{"compound": "Zr2V", "space_group": "P6/mmm", "method": "HSE06", "bulk elastic modulus [GPa]": 80}
{"compound": "ordered InSe0.5S0.5", "space_group": "Cm", "method": "r²SCAN+rVV10", "remark": "doubtful: it includes the strain energy of another functional's geometry", "formation energy [eV atom⁻¹]": -0.68}
{"compound": "Zr2P2O", "space_group": "C2/m", "method": "LDA", "remark": "doubtful: the result may owe much to the strain of another method's geometry", "N(E) within ~0.2 eV of EF [states/eV per atom]": 0.184}
{"compound": "Li2KSbSe2S2", "space_group": "Fmm2", "method": "HSE06", "remark": "doubtful: it includes the strain energy of another functional's geometry", "ΔE_mix vs. I-42m KLi2SbSe4 and I-42m KLi2SbS4 [meV atom⁻¹]": 5.852}
{"compound": "ordered PtI0.5Br1.5", "space_group": "P1", "method": "HSE06", "calculated band gap Eg [eV]": 2.34}
{"compound": "Rh3BaB2", "space_group": "P6/mmm", "method": "mBEEF", "V/N [Å3/atom]": 13.9}
{"compound": "AgPtTi", "space_group": "I4mm", "method": "r2SCAN", "remark": "without LO-TO splitting", "highest Γ-point phonon frequency [cm^-1]": 242}
{"compound": "ordered Hg0.25Zn0.75S0.75Se0.25", "space_group": "R3m", "method": "PET-OMat-S+D3(BJ) (machine-learned potential)", "formation energy [eV atom⁻¹]": -0.64}
{"compound": "Bi3CuO6", "space_group": "P2/m", "method": "PBEsol", "remark": "doubtful: two programs disagree under PBEsol", "hole effective mass mh* harmonically averaged over directions [m_e]": 2.037}
{"compound": "Y2Pt2In", "space_group": "Immm", "method": "r²SCAN+D3(BJ)", "N(E) within ~0.2 eV of EF [states/eV per atom]": 0.517}
{"compound": "WTiTa", "space_group": "Imma", "method": "HISS", "calculated band gap Eg [eV]": 0.00}
{"compound": "NaTaF6 (sodium hexafluorotantalate)", "space_group": "Fm-3m", "method": "HSE06", "bulk elastic modulus [GPa]": 24, "experiment": "bulk modulus 14.47 GPa (high-pressure powder diffraction)"}
{"compound": "HfTi3Ge2", "space_group": "Fmm2", "method": "PBEsol", "speed of sound (longitudinal, polycrystalline) [km/s]": 5.868, "transverse elastic wave velocity in the polycrystal [km/s]": 3.529, "Debye temperature ΘD from the average sound velocity [K]": 455.7}
{"compound": "Cs2RbInI4", "space_group": "P2/m", "method": "r2SCAN", "min. optical phonon freq. at Γ (imag. as negative) [cm^-1]": 11.78, "mean high-frequency relative permittivity": 3.193, "long-wavelength refractive index n∞ averaged over polarisation directions": 1.787}
{"compound": "Bi2Ca5O2", "space_group": "P4/mmm", "method": "optB86b-vdW", "formation energy [eV atom⁻¹]": -1.93}
{"compound": "Y2GeBr2", "space_group": "R-3m", "method": "PET-OMat-S+D3(BJ) (machine-learned potential)", "modulus of rigidity (Hill average) [GPa]": 15.85, "Hill-averaged Young's modulus [GPa]": 39.85, "C11 [GPa]": 69.67, "C12 [GPa]": 17.98, "C13 [GPa]": 13.59, "C33 [GPa]": 33.18}